Computed values

HSE12 run on Hf₂S₇SeZr₂ (P3m1), -1% axial strain in the [0001] direction finished: calculated Eg = 1.43 eV
TM run on platinum (R3̄m), +1% (0001) biaxial strain finished: calculated Eg = 0.00 eV; vs experiment: unstrained Pt (Fm-3m): band gap 0 eV (a metal, no gap)
LAK run on monoclinic disilver carbonate, +1.5% axial strain in the [100] direction finished: calculated Eg = 0.92 eV; vs experiment: unstrained Ag2CO3 (monoclinic, P21/m): band gap 2.36 eV (powder, UV-vis diffuse reflectance)
PBE0 run on S₅SeTiZr₂ (Cm) finished: calculated Eg = 1.81 eV
DFT-PBEsol run on CuZn₂Ge (copper zinc germanide) (P6₃/mmc), in the IrZn₂Ge lattice finished: calculated Eg = 0.00 eV
DFT (LDA) run on SnSeO (P31), -0.5% biaxial strain in the (0001) plane finished: calculated Eg = 0.98 eV
hybrid DFT (HSE06) run on intermetallic Ta₂Ni₂Au (P4/mbm) finished: calculated Eg = 0.00 eV
B3PW91 run on ScGaBr6 (Fm-3m) finished: calculated Eg = 1.87 eV